1. H2Sc2Tc [I4/mmm, No. 139]: r²SCAN largest atomic moment 0.57 μB, magnetisation 0.00 T, size of the spin polarisation at Fermi level 0.0 %, lead of parallel spins over the best other order -11.1 meV per magnetic atom
2. MnNiO6Pb2 [R3, No. 146]: r2SCAN+U largest atomic moment 2.68 μB, magnetisation 0.49 T, lead of parallel spins over the best other order 3 meV per magnetic atom
3. TaVTe [P4/nmm]: r2SCAN+rVV10 largest atomic moment 0.95 μB, magnetisation 0.00 T, size of the spin polarisation at Fermi level 0.0 %, lead of parallel spins over the best other order -24.9 meV per magnetic atom
4. Cr3Rb2Se4 [Cm, No. 8]: r²SCAN (remark: the magnetic order is undecided) largest atomic moment 3.35 μB, magnetisation 0.00 T, lead of parallel spins over the best other order -132 meV per magnetic atom
5. GdH2IrSn [P6_3/mmc, No. 194]: r²SCAN (remark: the magnetic order is undecided) largest atomic moment 7.00 μB, magnetisation 1.17 T, size of the spin polarisation at Fermi level 13 %, lead of parallel spins over the best other order 0.0 meV per magnetic atom
6. GeMn3S4 [Pm-3m, No. 221]: r²SCAN largest atomic moment 4.32 μB, magnetisation 0.00 T, lead of parallel spins over the best other order -106 meV per magnetic atom
7. GeMnTe2 [I4_1/amd, No. 141]: r2SCAN+rVV10 largest atomic moment 4.40 μB, magnetisation 0.00 T, lead of parallel spins over the best other order -50 meV per magnetic atom
8. AuBa2Li7 [R3m, No. 160]: r²SCAN largest atomic moment 0.09 μB, magnetisation 0.00 T, size of the spin polarisation at Fermi level 0.0 %
9. CoN3Sr3 [P6_3/m, No. 176]: r²SCAN largest atomic moment 2.19 μB, magnetisation 0.00 T
10. Fe2LiP2 [I4/mmm, No. 139]: r²SCAN (remark: the magnetic order is undecided) largest atomic moment 0.86 μB, magnetisation 0.31 T, size of the spin polarisation at Fermi level 6 %, lead of parallel spins over the best other order 4 meV per magnetic atom
11. diiron nitride (Fe2N) [P-1, No. 2]: r²SCAN largest atomic moment 2.90 μB, magnetisation 1.19 T, size of the spin polarisation at Fermi level 33 %, lead of parallel spins over the best other order -46 meV per magnetic atom; vs lab value: Fe2N (Pbcn): ordered moment 0.06 μB (for Fe, average moment per Fe); Fe2N (ζ, Pbcn): saturation moment per atom 0.033 μB (0 K)
12. HKSb2Ti2 [P4/mmm, No. 123]: r2SCAN+rVV10 largest atomic moment 0.42 μB, magnetisation 0.00 T, size of the spin polarisation at Fermi level 0.0 %, lead of parallel spins over the best other order -30 meV per magnetic atom